Calculated properties

Formula, Symmetry, Case, Functional, Remark, Highest zone-center phonon frequency [cm⁻¹], lab value
Re₃Si₄, No. 139, -, DFT-PBEsol, without LO-TO splitting, 434, -
Ti₆ZrMoC₄, No. 160, -, SevenNet-l3i5 (machine-learned potential), without LO-TO splitting, 683, -
Hg₂SeS, No. 12, -, DFT-PBEsol, without LO-TO splitting, 265, -
CaLaRhPt, Amm2, on the lattice of CaLaRhNi, DFT (r2SCAN), without LO-TO splitting, 200, -
KCd₂AlS₄, No. 121, -, DFT (r2SCAN), without LO-TO splitting, 455, -
half-Heusler ZrCoAs, -, (001)-plane biaxial strain: +2.4%, DFT-PBEsol, without LO-TO splitting, 254, -
In2Al3As3Bi2, R3m, -, DFT-PBEsol, without LO-TO splitting, 329, -
LiNaAl₂S₄, No. 82, with the lattice vectors of LiAgAl₂S₄, DFT (r2SCAN), without LO-TO splitting, 460, -
CdI2-type SiS₂, -, under an applied pressure of 1.5 GPa, rev-vdW-DF2, without LO-TO splitting, 562, "SiS2 (bulk chain structure of edge-sharing tetrahedra, Ibam) at ambient pressure: highest zone-centre phonon 630 cm⁻¹ (Raman)"
Bi₂Si₂O₇, No. 12, -, DFT (r2SCAN), without LO-TO splitting, 1050, -
BaNiAs₂, No. 63, -, DFT-PBEsol, without LO-TO splitting, 222, -
Ta2O5, Cmmm, at 6 GPa, hybrid DFT (HSE06), without LO-TO splitting, 904, -
Ag₂HgGeS₄, No. 121, -, DFT (r2SCAN), without LO-TO splitting, 371, -
Al₂CO, No. 166, -, DFT (r2SCAN), without LO-TO splitting, 786, -
Mg₂AsP₇, No. 1, (001)-plane biaxial strain: -2%, DFT (r2SCAN), without LO-TO splitting, 488, -
In₃AlP₂As₂, No. 156, under uniaxial strain of -1.5% in the [11̄00] direction, DFT (r2SCAN), without LO-TO splitting, 378, -
PdAuAgIn, No. 119, "ε_biax = -3.6% in the (100) plane, all other strains zero", hybrid DFT (HSE06), without LO-TO splitting, 195, -
Sr₂Ca₄TeSe₅, No. 5, +2.25% shear deformation between [100] and [010], hybrid DFT (HSE06), without LO-TO splitting, 227, -
TaB, No. 63, -, DFT (r2SCAN), without LO-TO splitting, 605, -
LaRu₂SiAs, No. 107, (001)-plane biaxial strain: -1%, DFT (r2SCAN), without LO-TO splitting, 384, -
Rh2CdHg3, Cmmm, -3% uniaxial strain along [010], PET-OMat-S (machine-learned potential), without LO-TO splitting, 155, -
Sb₂Se₂Te, No. 166, +4.5% shear deformation between [112̄0] and [0001], MACE-MPA-0+D3(BJ) (machine-learned potential), without LO-TO splitting, 199, -
wurtzite CdS, -, under uniaxial strain of -1.5% in the [11̄00] direction, HISS+SOC, without LO-TO splitting, 309, "CdS (F-43m): highest zone-centre phonon 246 cm⁻¹ (film, 4.1 nm, 100 K, in situ resonant Raman)"
HfPt₂Ag, No. 139, -, PET-OMat-S (machine-learned potential), without LO-TO splitting, 169, -
Hf₂VMoGa₂, No. 115, -, PET-OMat-S (machine-learned potential), without LO-TO splitting, 256, -
Ge3Si6C, Cm, -, DFT-PBEsol, without LO-TO splitting, 632, -
BePb₂S₃, No. 71, -, DFT-PBEsol, without LO-TO splitting, 332, -
3R-MoS₂, No. 160, +1.2% shear deformation between [11̄00] and [0001], r2SCAN+D3(BJ), without LO-TO splitting, 471, "unstrained MoS2 (P63/mmc): highest zone-centre phonon 470 cm⁻¹ (300 K, infrared reflectivity)"
B7P2As3Sb2, R3m, -, DFT-PBEsol, without LO-TO splitting, 780, -
D022 NbPd₃, -, (110)-plane biaxial strain: -1.5%, DFT-PBEsol, without LO-TO splitting, 232, -
Ti₃Mo₂Cu, No. 123, -, optPBE-vdW, without LO-TO splitting, 277, -
Nb₂Ni, No. 140, -, hybrid DFT (HSE06), without LO-TO splitting, 336, -